Computed values

- MnFe4 [C2/m], +1.2% biaxial strain in the (001) plane: MEAM (force field) V/N 12.0 A^3/atom
- TiO [P-62m], (0001)-plane biaxial strain: +0.75%: PBEsol V/N 10.2 A^3/atom [measured: unstrained TiO (Fm-3m): volume 9.11 Å³/atom (diffraction)]
- ordered In0.2Ga0.8P0.2As0.8 [R3m], at p = 6 GPa: PET-OMAD-S (machine-learned potential) V/N 21.5 A^3/atom
- Sc2CI2 [P-3m1], (0001)-plane biaxial strain: -0.5%: rev-vdW-DF2 V/N 22.7 A^3/atom
- LaCoSb [I41md]: PBEsol V/N 22.9 A^3/atom
- Y2Ni3TlGe4 [P-4m2]: r²SCAN V/N 17.4 A^3/atom
- Lu6TaO12 [R-3]: PBEsol V/N 12.7 A^3/atom
- Cu3SbTe4 [I-42m], (001)-plane biaxial strain: +2%: r²SCAN V/N 28.3 A^3/atom
- C18H16Cl2N4O2Se2 [P-1]: HSE06+D3 V/N 11.4 A^3/atom
- TaRu2 [P6422]: PET-MAD-S 1.6 (machine-learned potential) V/N 15.4 A^3/atom
- Sc4ZrO [C2/c]: r²SCAN V/N 19.9 A^3/atom
- HfFe2 [Fd-3m], FM configuration: LDA V/N 13.0 A^3/atom
- ordered ZnSe0.5S0.25Te0.25 [I-42m]: r²SCAN V/N 23.2 A^3/atom
- Ti3Si [Cmcm]: LDA V/N 14.6 A^3/atom
- AlB4Sb5 [Imm2]: PBEsol V/N 19.9 A^3/atom
- RbKNaAs [P63mc]: HSE06 V/N 34.6 A^3/atom